Calculated properties

HSE06 predicts that YTeF (P63/mmc) (+3.6% uniaxial strain along [11-20]) has an a-axis length of 4.145 Å, a cell parameter along the c axis of 19.55 Å, a crystallographic density Dx of 5.246 g/cm^3, a mean nearest-neighbor separation of 2.671 Å, a minimum first-shell distance around Y of 2.326 Å and a distance from Y to its farthest first-shell neighbor of 3.029 Å.
BLYP gives Ba2RhSe6Zn (Fm-3m, #225) a spin polarisation near the Fermi level of -16.84 % and a largest single-site spin moment (m_max) of 0.487 μB.
r2SCAN predicts that HfSSe5Zr2 (P3m1, #156) has a computed Eg (direct) of 1.226 eV.
r2SCAN gives Pt5Cu7 (Cm) (+3% biaxial strain in the (001) plane) a distance from Pt to its farthest first-shell neighbor of 2.797 Å and a strain perpendicular to the (001) plane of -4.561 %.
When Br (Cmce) at ambient pressure is measured, the volume is 32.99 Å³/atom (170 K, diffraction). PBEsol+D3(BJ) predicts that Br (C2/m, #12) (at 6 GPa) has a mean atomic volume of 23.6 Å3/atom.
PBEsol predicts that GaYZn4 (Cmmm, #65) has a computed energy gap of 0.00 eV.
PBEsol+DMFT gives Ni5Pt6Si (Cmmm, #65) a largest local d moment surviving at long times in the paramagnet of 0.405 μB, a max. d-shell μ_inst of 1.065 μB and a mass enhancement m*/m of 1.826.
PBEsol gives CoFeV8Zn2 (I4/mmm, #139) a lowest optical-branch frequency at the BZ center (negative for an imaginary mode) of 61.79 cm-1.
PBEsol predicts that Al2O7Ti2 (C2/c, #15) (+0.75% uniaxial deformation along [001]) (remark: doubtful) has a directional harmonic mean hole mass ⟨1/mh*⟩⁻¹ of 2.560 m0.
Experimentally, BaO (NaCl type, Fm-3m) has a smallest direct gap of 3.98 eV (single crystal, 2 K, direct gap at X point). LDA predicts that CsCl-type BaO (Pm-3m, #221) has a computed Eg (direct) of 1.702 eV.
HSE06+D3 predicts that C4H9NO4Se (Pc, #7) has a mean atomic volume of 9.8 Å3/atom.
HSE06 predicts that GeO8SiSn2 (I-4m2, #119) has a mean atomic volume of 10.9 Å3/atom.